DFT results

| crystal | symmetry | observed | method | result |
|---|---|---|---|---|
| Sr2Sn | Pnma | - | GW (G₀W₀@r2SCAN) | calculated smallest direct gap 0.75 eV; Z(VBM) 0.73; quasiparticle weight at the conduction band minimum 0.74; bandgap calculated with spin–orbit coupling (SOC) 0.73 eV; calculated Eg^dir (with SOC) 0.73 eV |
| Sn3Se2S2 | C2/m, no. 12 | - | GW (G₀W₀@r2SCAN) | calculated smallest direct gap 1.58 eV; Z(VBM) 0.76; quasiparticle weight at the conduction band minimum 0.78; bandgap calculated with spin–orbit coupling (SOC) 1.19 eV; calculated Eg^dir (with SOC) 1.56 eV |
| Na3AcSb2Se6 | C2/m, no. 12 | - | DFT-HSE06 | calculated smallest direct gap 2.39 eV; bandgap calculated with spin–orbit coupling (SOC) 2.06 eV; calculated Eg^dir (with SOC) 2.29 eV |
| Rb2PbCl4 | Pbam, no. 55 | - | DFT-HSE06 | calculated smallest direct gap 4.68 eV; bandgap calculated with spin–orbit coupling (SOC) 3.71 eV; calculated Eg^dir (with SOC) 4.10 eV |
| Na2CoGeO4 | Pc, no. 7 | - | DFT-HSE06 | calculated smallest direct gap 3.43 eV |
| PdP3O9 | P-1, no. 2 | - | DFT-HSE06 | calculated smallest direct gap 2.65 eV |
| K2NiF4-type Rb2MgF4 | - | - | DFT-HSE06 | calculated smallest direct gap 8.74 eV; bandgap calculated with spin–orbit coupling (SOC) 8.59 eV |
| Na3Bi2VSe6 | C2/m, no. 12 | - | r2SCAN+rVV10 | calculated smallest direct gap 0.35 eV; bandgap calculated with spin–orbit coupling (SOC) 0.21 eV |
| MnV2Br6 | C2/m, no. 12 | - | DFT-HSE06 | calculated smallest direct gap 3.64 eV |
| RbK2Gd(AsO4)2 | P-3m1, no. 164 | - | DFT-HSE06 | calculated smallest direct gap 5.86 eV |
| YCuMgSe3 | Cmcm, no. 63 | - | DFT-r2SCAN | calculated smallest direct gap 1.39 eV |
| RbLiCrO4 | P6_3, no. 173 | - | DFT-HSE06 | calculated smallest direct gap 4.48 eV; bandgap calculated with spin–orbit coupling (SOC) 4.41 eV |
| Rb2PbUS4 | P2/m, no. 10 | - | DFT-HSE06 | calculated smallest direct gap 2.58 eV |
| Ca2AgTeO6 | P1 | - | DFT-HSE06 | calculated smallest direct gap 2.05 eV; bandgap calculated with spin–orbit coupling (SOC) 1.94 eV |
| CsRbTeSe | P3m1, no. 156 | - | DFT-HSE06 | calculated smallest direct gap 1.93 eV; bandgap calculated with spin–orbit coupling (SOC) 1.28 eV; calculated Eg^dir (with SOC) 1.75 eV |
| CaFeOSe | Pnma | CaFeOSe (polar orthorhombic layered polymorph (Cmc21)): band gap 2.11 eV (powder, diffuse reflectance UV-visible spectroscopy) | DFT-HSE06 | calculated smallest direct gap 3.10 eV |
| MnCr2Te4 | Fd-3m, no. 227 | - | DFT-HSE06 | calculated smallest direct gap 1.04 eV |
| Na2AgAlP2 | Ibam | - | DFT-HSE06 | calculated smallest direct gap 1.77 eV; bandgap calculated with spin–orbit coupling (SOC) 1.77 eV |
| PO2 | P21/m | - | r2SCAN+rVV10 | calculated smallest direct gap 5.20 eV |
| CaNiP2O7 | P-1, no. 2 | - | DFT-HSE06 | calculated smallest direct gap 5.52 eV |
| Rb2NbI2Cl4 | Fmmm | - | DFT-HSE06 | calculated smallest direct gap 1.46 eV |
| CeI3Br | Cmcm, no. 63 | - | r2SCAN+rVV10 | calculated smallest direct gap 0.75 eV; bandgap calculated with spin–orbit coupling (SOC) 0.46 eV |
| KV5Se8 | Cm | - | DFT-HSE06 | calculated smallest direct gap 0.92 eV |
| CrCmO4Cl | C2/m | - | DFT-r2SCAN | calculated smallest direct gap 1.98 eV |
| PMCA Cu2ZnSnS4 | - | - | DFT-HSE06 | calculated smallest direct gap 1.05 eV; bandgap calculated with spin–orbit coupling (SOC) 0.98 eV; calculated Eg^dir (with SOC) 1.04 eV |
| KGdSiSe4 | P2_1, no. 4 | - | DFT-HSE06 | calculated smallest direct gap 3.16 eV |
| FrK2Au3Sb2 | R-3m | - | DFT-HSE06 | calculated smallest direct gap 1.44 eV; bandgap calculated with spin–orbit coupling (SOC) 1.24 eV; calculated Eg^dir (with SOC) 1.24 eV |
| Li2Ni3F8 | C2/m | - | DFT-HSE06 | calculated smallest direct gap 6.08 eV |
| AgAs2 | P21/c | - | DFT-HSE06 | calculated smallest direct gap 1.20 eV; bandgap calculated with spin–orbit coupling (SOC) 0.95 eV |
| Na2Mn2O3 | P4_32_12, no. 96 | - | DFT-HSE06 | calculated smallest direct gap 2.22 eV |
| Na2RuO3 | C2/c, no. 15 | - | DFT-HSE06 | calculated smallest direct gap 2.14 eV |
| C13H16O4 | P2_1, no. 4 | - | DFT-HSE06 | calculated smallest direct gap 5.60 eV; bandgap calculated with spin–orbit coupling (SOC) 5.53 eV |